NaNbO3 [Pnma], (001) surface by r2SCAN → γ$_{surf}$ 1.03 J/m^2
Y$_3$Si$_2$N [No. 127] by r2SCAN → cell volume per atom 19.8 Å³/atom
AlZn$_2$AgTe$_4$ [No. 111] by r2SCAN+rVV10 → hydrogenic donor binding energy 17.6 meV, effective donor Bohr radius a$_D$ 40.2 Å, static relative permittivity ε$_r$ screening a point charge 10.2
NaSi$_2$As$_3$ [No. 137] by r2SCAN → heat of formation -0.24 eV atom⁻¹
alpha-Na$_3$SbS$_4$ (110) surface by r2SCAN → γ$_{surf}$ 0.27 J/m^2
GdLuGaAlO6 [P-1], (-112) surface, against: GaN by band alignment (HSE06, as a correction to r2SCAN) (remark: about 0.3 eV more on a face of like energy) → ΔE$_c$ relative to GaN (HSE06) 1.92 eV
RhSrO$_3$ (121) surface [No. 62] by r2SCAN → electron work function 5.19 eV
HgSiI$_2$ [No. 51] by HSE06+D3 → cell volume per atom 39.3 Å³/atom
Bi12AuTa3O28 [P1], (110) surface by r2SCAN (remark: may be polar) → γ$_{surf}$ 0.59 J/m^2
Ir$_3$Ca$_2$Ge$_5$ [No. 72] by r2SCAN → ρ 9.36 g cm⁻³, E$_{compound}$ − E$_{competing}$ phases 3 meV per atom, cohesive energy 5.13 eV atom⁻¹, D(E$_F$) 0.34 per eV per atom
AlFeCa$_3$Si$_3$O$_{12}$ [No. 206] by r2SCAN+U → ρ 3.72 g cm⁻³, E$_{compound}$ − E$_{competing}$ phases 3 meV per atom
HfMgF$_6$ [No. 225] by HSEsol → cell volume per atom 15.5 Å³/atom
Mg$_8$SbP$_3$N$_{12}$ (010) surface [No. 8], atoms: as cut by r2SCAN+rVV10 → semilocal ionisation potential IP = E$_{vac}$ − E$_V$ 3.51 eV, electron affinity E$_{ea}$ calculated with a semilocal XC functional 0.49 eV
Ba5W4O15 [P-3m1] by r2SCAN (remark: the magnetic order is undecided) → largest site-resolved magnetic moment 0.06 μ_B, magnetization 0.01 T, Fermi-level spin polarization magnitude 0.00 %, lowest energy among non-FM spin configurations, referenced to FM 0.0 meV per magnetic atom
SnGa$_6$O$_{10}$F$_2$ [No. 8] by G0W0 with spin-orbit coupling → calculated VBM–CBM gap 4.61 eV
SnPt$_3$ (10$\bar{1}$0) surface [No. 187] by PBEsol → γ$_{surf}$ 1.41 J/m^2
Sr$_3$LuB$_3$O$_9$ [No. 186] by HSE06 → heat of formation -3.01 eV atom⁻¹
Zr$_3$Sc$_7$Cs$_3$S$_{15}$ (20$\bar{3}$) surface [No. 8] by r2SCAN (remark: may be polar) → γ$_{surf}$ 0.50 J/m^2
Au$_4$Pt$_{10}$W [No. 12] by r2SCAN → compression modulus 234 GPa
MnCa$_2$O$_4$ (011) surface [No. 55] by r2SCAN → γ$_{surf}$ 1.09 J/m^2
delta-InNi [No. 221] by r2SCAN → heat of formation -0.11 eV atom⁻¹; vs experiment: InNi (P6/mmm): formation enthalpy -47.3 kJ/mol (at 298 K)
SnNi$_2$O$_4$ [No. 227] by r2SCAN+U → heat of formation -1.48 eV atom⁻¹
B19 IrW [No. 51] by r2SCAN → ρ 20.99 g cm⁻³, cohesive energy 7.85 eV atom⁻¹, D(E$_F$) 0.59 per eV per atom
Ta2NbBi [P4/nmm] by r2SCAN → ρ 12.78 g cm⁻³, E$_{compound}$ − E$_{competing}$ phases 18 meV per atom, cohesive energy 6.17 eV atom⁻¹, D(E$_F$) 0.80 per eV per atom
Zn$_8$Au$_7$Ag$_{12}$Rh [No. 160] by r2SCAN → rigidity modulus 25 GPa, modulus of elasticity in tension 71 GPa
α-ZnP$_2$ by r2SCAN → cell volume per atom 19.6 Å³/atom; vs experiment: volume 19.82 Å³/atom (diffraction)
Nb$_2$SiC [No. 194] by r2SCAN → net magnetic moment μ 0.00 μB per atom
MgCdS2 [Pna21], (120) surface by r2SCAN → ionization potential 6.47 eV
Nb$_2$O$_5$ [No. 62] by r2SCAN → compression modulus 101 GPa
W$_{12}$Po$_2$Se$_{11}$S$_{11}$ [No. 8] by a fit to the RPA's screening (on r2SCAN's bands) → range-separation parameter 1.33 Å⁻¹
barium actinium silver telluride (BaAcAgTe₃) [Pnma] by HSE06 → calculated VBM–CBM gap 1.80 eV
CsAs$_3$O$_6$ [No. 4] by HSE06 → calculated lowest direct bandgap 5.06 eV, calculated band gap including spin-orbit coupling 4.94 eV, ρ 3.36 g cm⁻³, E$_{compound}$ − E$_{competing}$ phases 14 meV per atom